Q: What does PET-OMAD-S (machine-learned potential) give for HRb [P63/mmc]?
A: The atomic volume is 25.7 Å^3/atom.
In experiments on HRb (Fm-3m), the volume is 27.50 Å³/atom (diffraction).

Task: estimate the CHGNet 0.3.0 (machine-learned potential) result for Pd8STe [P-4] (-2.4% biaxial strain in the (001) plane).
Answer: atomic volume 16.3 Å^3/atom